Computed values

| crystal | symmetry | case | expt. | theory | remark | result |
|---|---|---|---|---|---|---|
| Cu2SnS3 | Cc | (010) surface, 11.4 Å film | Cu2SnS3 (Cc): ionisation energy = 5.18 eV (powder, photoemission yield spectroscopy) | PBE | - | ionisation energy 4.94 eV |
| Li2Ga2TaVS8 | C2/m | - | - | MACE-MPA-0 (machine-learned potential) | doubtful: the cell and its end members may not have kept one structure | excess enthalpy over a mechanical mixture of Imma LiGaVS4 and Imma LiGaTaS4 -18.65 meV atom⁻¹ |
| FeCo2Ni | Cmmm, No. 65 | Al_{Ni} defect, 25% Al | - | PBE | - | lattice parameter along the a axis 5.066 Å; length of lattice vector b 7.045 Å; c lattice constant 2.513 Å; average distance from the dopant site to its 12 nearest neighbors 2.536 Å; atomic volume change ΔΩ/Ω0 1.135 % |
| YNbO4 | P21 | - | - | MACE-MPA-0 (machine-learned potential) | - | VRH shear modulus G 63.30 GPa; aggregate Young's modulus Y (VRH) 163.2 GPa |